First-principles data

Within r2SCAN, Pb₃(PO₄)₂ (C2/c) is found to have a V/N of 15.2 Å³/atom. Experimentally, it has a volume of 13.91 Å³/atom (298 K, diffraction).